DFT results

Ba2LaRuO6 (space group P-1), at 8 GPa by vdW-DF-cx (remark: not the ground state) => maximum local spin moment 1.825 Bohr magnetons [lab value: Ba2LaRuO6 (P-1) at ambient pressure: ordered moment 1.96 μB (powder, for Ru, neutron diffraction)]
Zn<sub>2</sub>CdCs<sub>2</sub>O<sub>4</sub> (space group C2/m, no. 12) by DD-RSH-CAM => calculated band gap 4.04 eV
CSi3 (space group P-6m2), +2.25% biaxial strain in the (0001) plane by r2SCAN => N(E) within ~0.2 eV of E<sub>F</sub> 0.109 states/eV per atom, energy difference ΔE with respect to the unstrained lattice 12.11 meV/atom, mean in-plane stress (negative in compression) 5.733 GPa
WN (space group P6<sub>3</sub>/mmc, no. 194) by TPSS => N(E) within ~0.2 eV of E<sub>F</sub> 0.407 states/eV per atom, mean Fermi speed 7.913 10⁵ m/s, structural energy difference relative to the Cm form 110.9 meV/atom
Au2CuSbSe4 (space group I-42m) by r²SCAN+SOC => N(E) within ~0.2 eV of E<sub>F</sub> 0.437 states/eV per atom
Ni<sub>2</sub>GeO<sub>4</sub> (space group Fd-3m, no. 227), at 12 GPa by HSE06 => calculated band gap 4.02 eV
anticotunnite Li<sub>2</sub>S by HSE06+BSE => index of refraction at 589 nm (excitons included) 2.390
RuO2 (space group P42/mnm), +1.5% biaxial strain in the (110) plane by PBEsol => N(E) within ~0.2 eV of E<sub>F</sub> 0.599 states/eV per atom, energy difference ΔE with respect to the unstrained lattice 9.772 meV/atom, mean in-plane stress (negative in compression) 9.779 GPa
Sn3SeS5 (space group R3), -2.25% uniaxial strain along [11-20] by r²SCAN+D3(BJ) => frequency of the lowest Γ-point optical mode (negative values denote imaginary frequencies) 73.01 cm⁻¹
BAl<sub>3</sub>P<sub>3</sub>As (space group Pm, no. 6) by mTASK => calculated band gap 1.58 eV
Sc<sub>4</sub>SbTe<sub>4</sub> (space group C2/m, no. 12), -2% uniaxial strain along [001] by PET-MAD-S 1.6 (machine-learned potential) => frequency of the lowest Γ-point optical mode (negative values denote imaginary frequencies) 63.20 cm⁻¹
Mn<sub>2</sub>B<sub>2</sub>Si (space group Cmmm, no. 65) by PET-OMat-S (machine-learned potential) (remark: without LO-TO splitting) => top zone-centre optical mode 854 cm⁻¹
PdPt<sub>3</sub>Y<sub>2</sub>Si<sub>2</sub> (space group P3m1, no. 156) by r2SCAN => formation enthalpy -1.10 eV per atom
Au<sub>4</sub>Ru<sub>4</sub>MoTa<sub>3</sub> (space group Imm2, no. 44) by r2SCAN => ρ<sub>calc</sub> 15.65 g/cm3, average nearest-neighbor distance 2.673 Å, unit-cell edge length a 4.673 Å, b-axis lattice constant 9.352 Å, c 8.888 Å, mean Ta–neighbor distance (14 nearest neighbors) 2.941 Å
cubic perovskite NbBaO<sub>3</sub> (space group Pm-3m, no. 221) by r2SCAN => unit-cell edge length a 4.099 Å, ρ<sub>calc</sub> 6.707 g/cm3, average nearest-neighbor distance 2.219 Å, shortest O–X distance (X in the first shell) 2.050 Å, maximum first-shell O–neighbour separation r<sub>max</sub> 2.050 Å [lab value: a = 4.085 Å (perovskite, first of two samples, powder diffraction)]
PdNiCo<sub>4</sub>Y<sub>6</sub> (space group I4/mmm, no. 139) by HISS => N(E) within ~0.4 eV of E<sub>F</sub> 0.444 states/eV per atom, spin polarization near the Fermi level 16.34 %, maximum local spin moment 1.617 Bohr magnetons
TaSi (space group I4<sub>1</sub>/amd, no. 141) by PBEsol => N(E) within ~0.2 eV of E<sub>F</sub> 0.694 states/eV per atom, mean Fermi speed 4.756 10⁵ m/s, intraband plasma frequency ω<sub>p</sub> (isotropic average) 6.144 eV, basal-plane Drude plasma energy ħω_p 6.227 eV, ħω_p,c 5.977 eV, directionally averaged resistivity–mean free path product 8.071 10⁻¹⁶ Ω m²
Ga<sub>3</sub>InBNP<sub>4</sub> (space group Cm, no. 8) by PET-OMAD-S (machine-learned potential) => bulk modulus B<sub>0</sub> 95 GPa
PtCu<sub>2</sub>Ni (space group P4/mmm, no. 123) by TPSS => volume 12.3 Å3/atom
SnCd<sub>4</sub>Sb (space group P4/mmm, no. 123) by MACE-MPA-0 (machine-learned potential) => formation enthalpy 0.03 eV per atom
CrB-type NbB (space group Cmcm, no. 63) by r²SCAN+SOC => N(E) within ~0.2 eV of E<sub>F</sub> 0.226 states/eV per atom, mean Fermi speed 6.118 10⁵ m/s
Sn<sub>3</sub>Pb<sub>3</sub>S<sub>2</sub>Se<sub>4</sub> (space group P-3m1, no. 164), +2.25% uniaxial strain along [1-100], other dimensions held by rev-vdW-DF2 => energy difference ΔE with respect to the unstrained lattice 3.693 meV/atom, uniaxial tensile stress (negative in compression) 1.817 GPa
Ga<sub>2</sub>NbZr<sub>3</sub>C<sub>2</sub> (space group P3m1, no. 156) by PET-OMat-S (machine-learned potential) => formation enthalpy -0.72 eV per atom
Ag<sub>2</sub>LaGeSi (space group I4mm, no. 107), +1.2% biaxial strain in the (001) plane by HISS => volume 20.6 Å3/atom
Nb<sub>2</sub>AlScO<sub>8</sub> (space group P2, no. 3) by PBEsol => calculated band gap 3.18 eV
InCu<sub>2</sub> (space group C2/c, no. 15) by PBEsol => N(E) within ~0.2 eV of E<sub>F</sub> 0.282 states/eV per atom
β-SnTe, -1.5% uniaxial strain along [001] by PBEsol => energy difference ΔE with respect to the unstrained lattice 3.225 meV/atom, uniaxial tensile stress (negative in compression) -2.288 GPa
SnGe2Pb2 (space group Cm) by PBEsol => N(E) within ~0.2 eV of E<sub>F</sub> 0.175 states/eV per atom
Ag<sub>2</sub>Na<sub>2</sub>Cl<sub>3</sub>Br (space group P4/mmm, no. 123) by PBEsol => ⟨ε<sub>∞</sub>⟩ 4.147, orientationally averaged refractive index in the long-wavelength limit 2.037
Hg<sub>5</sub>CdS<sub>2</sub>Se<sub>4</sub> (space group P1, no. 1), -0.5% biaxial strain in the (001) plane by CAM-B3LYP => calculated minimum direct band gap 2.469 eV
NbHf<sub>3</sub>CN<sub>3</sub> (space group P4/mmm, no. 123) by r²SCAN+D3(BJ)-ATM+SOC => volume 11.5 Å3/atom
NbPdGa (space group P63/mmc) by optB86b-vdW => N(E) within ~0.2 eV of E<sub>F</sub> 0.602 states/eV per atom